crystal, space group, case, functional, remark, result, expt.
BiNbC2, R3m, "sheet, 4 layers", PBE+D3(BJ), -, cleavage energy Ecl 0.66 J/m2, -
Ga2Al3As4Sb, R3m, "(11-20) surface, 6.2 Å film", PET-OMat-S (machine-learned potential), -, surface energy σ 0.60 J/m2, -
Tl5InI6, -, sheet, LDA, doubtful, IP 4.87 eV, -
trigonal Sn₂GeSTe₂(11-20) surface, P3m1, 8.4 Å thin film, PBEsol, -, surface energy σ 0.29 J/m2, -
orthorhombic TaAu₃S₂Te₂, Cmm2, "Br dopant on a S site (Br_S), (010) biaxial strain ε∥ = -0.8% (ordered-cell indexing), 1 of 8 sublattice sites", LDA, -, cell parameter a 8.106 Å; lattice parameter b 8.800 Å; lattice constant c 5.881 Å; average distance from the dopant site to its 4 nearest neighbors 2.766 Å; change in cell volume per atom 0.541 %, -
orthorhombic NiGe(010) surface, Pnma, 6.9 Å thin film, PBE, -, density of states within about 0.4 eV of the Fermi energy 0.521 states/eV per atom, -
orthorhombic HfO₂(010) surface, P2₁2₁2, 5.1 Å thin film, PBEsol, -, mean nearest-neighbour (NN) spacing 1.959 Å; film thickness measured between the outermost atomic centers 4.382 Å; shortest interatomic distance 1.946 Å, -
orthorhombic CoFe₃(100) surface, Pmma, 4.0 Å thin film, PBEsol, -, theoretical band-gap energy 0.00 eV, -
B2SbAs, R3m, -, MACE-MPA-0 (machine-learned potential), -, cell volume per atom 16.2 Å3/atom, -
orthorhombic Ni₅Co₄Fe₂Mn, Pmmm, -, r2SCAN, doubtful: it includes the strain energy of another functional's geometry, formation energy from the elements -0.07 eV/atom, -
monoclinic AlInPAs, Cc, "neutral As vacancy (V_As), 32-site supercell", PBEsol, doubtful, total spin moment per cell 0.333 μB; highest spin magnetic moment among all atomic sites 0.030 μB, -
tetragonal WGeSi, I4mm, "Al dopant on a Si site (Al_Si), site fraction 1/9", r2SCAN+SOC, -, density of states within about 0.4 eV of the Fermi energy 0.185 states/eV per atom, -
trigonal Ga₂AlN₃(10-10) surface, P-3m1, 10.3 Å thin film, WC, -, theoretical band-gap energy 0.00 eV, "Ga2AlN3 (alloy, P63mc): band gap = 4.09 eV (film, photoluminescence peak)"
tetragonal InAg₂N₂I, I-4m2, -, PBEsol, -, density of states within about 0.2 eV of the Fermi energy 0.320 states/eV per atom, -
zinc-blende GaN, -, -, HSE06, -, theoretical band-gap energy 3.05 eV, band gap = 3.27 eV (sphalerite)
Ta2PdS6, C2/m, "neutral H interstitial, 27-atom cell, from the pure elements", rev-vdW-DF2, -, defect formation enthalpy ΔHf 0.20 eV, -
trigonal PtPI, P3m1, "nanosheet, 1L", PBE+D3(BJ), -, theoretical minimum direct energy gap 1.576 eV, -
wurtzite CdSe, P63mc, -, PET-OMat-S (machine-learned potential), -, cell volume per atom 29.9 Å3/atom, volume = 28.05 Å³/atom (diffraction)
GaS, -, nanosheet, LDA, -, theoretical largest spacing between adjacent energy levels near the Fermi level 2.066 eV; theoretical HOMO-LUMO energy gap ΔEHL 2.066 eV, -
GeSiN2O, Cm, "neutral Ge interstitial, 30-atom cell", PBEsol, -, theoretical largest spacing between adjacent energy levels near the Fermi level 2.038 eV; theoretical HOMO-LUMO energy gap ΔEHL 2.038 eV, -
orthorhombic Zr₂NbHfO₈, Fmm2, -, PBEsol, -, cell parameter a 7.139 Å; lattice parameter b 7.139 Å; lattice constant c 10.26 Å, -
tetragonal ZnBeSe₂(110) surface, I-42d, 9.7 Å thin film, PBE, -, mean nearest-neighbour (NN) spacing 2.269 Å; film thickness measured between the outermost atomic centers 8.293 Å; shortest interatomic distance 2.161 Å, -
monoclinic BiNa₃O₄, P2/c, "neutral Na vacancy (V_Na) (site 3 of 3), 32-site supercell", r2SCAN, -, average nearest-neighbor outward relaxation at the defect site 0.088 Å; largest displacement magnitude among host-lattice atoms 0.219 Å, -
trigonal InCuO₂(11-20) surface, P3m1, 5.1 Å thin film, revPBE, -, surface energy σ 0.58 J/m2, -